DFT results

LiWO3 (P-1); r2SCAN; incompressibility 99 GPa
LiSr3AlAs2Se2 (P2/m); r2SCAN+rVV10; incompressibility 49 GPa
CuIn4Nb5O20 (P2/c); r2SCAN; incompressibility 181 GPa
CsCuMgTe2 (I-4m2); r2SCAN+rVV10; incompressibility 27 GPa
BaMgSe2 (Pnma); r2SCAN+rVV10; incompressibility 39 GPa
Os2As2TeSe (P2_1); r2SCAN+rVV10; incompressibility 160 GPa
Er3Zr3RuPd2 (P-62m); r2SCAN; incompressibility 100 GPa
monoclinic InVO4 (C2/m); r2SCAN+rVV10; incompressibility 133 GPa [experiment: InVO4 (Cmcm): bulk modulus 69 GPa (powder, synchrotron X-ray diffraction in a diamond-anvil cell)]
Y2ZrN3 (I4/mmm); r2SCAN; incompressibility 194 GPa
ScBe2 (Fd-3m); r2SCAN; incompressibility 93 GPa
kagome CsTi3Bi5; r2SCAN+rVV10; incompressibility 32 GPa
Al10C3N6 (R3m); r2SCAN; incompressibility 191 GPa
Ga2AlN3 (I-4m2); r2SCAN+rVV10; incompressibility 204 GPa
BaLaAlO4 (P2_12_12_1); r2SCAN; incompressibility 113 GPa
LuPt7 (Fm-3m); r2SCAN; incompressibility 232 GPa
PbCuZn7Co15S32 (R3m); r2SCAN; incompressibility 112 GPa
Mg3Pd20Si6 (F-43m); r2SCAN; incompressibility 144 GPa
Ti12O23(O2) (C2/m); r2SCAN; incompressibility 193 GPa
Na3SbO (P2_1); r2SCAN+rVV10; incompressibility 22 GPa
La3Bi5O12 (I213); r2SCAN+U; incompressibility 93 GPa
RbBa7Sc4Nb4O24 (P-43m); PBEsol; incompressibility 156 GPa
CsTi3Pb2Bi3 (P-3m1); r2SCAN+rVV10; incompressibility 28 GPa
AcB6 (Pm-3m); PBEsol; incompressibility 181 GPa
PbCd5O4(BO3)2 (Pnma); r2SCAN; incompressibility 132 GPa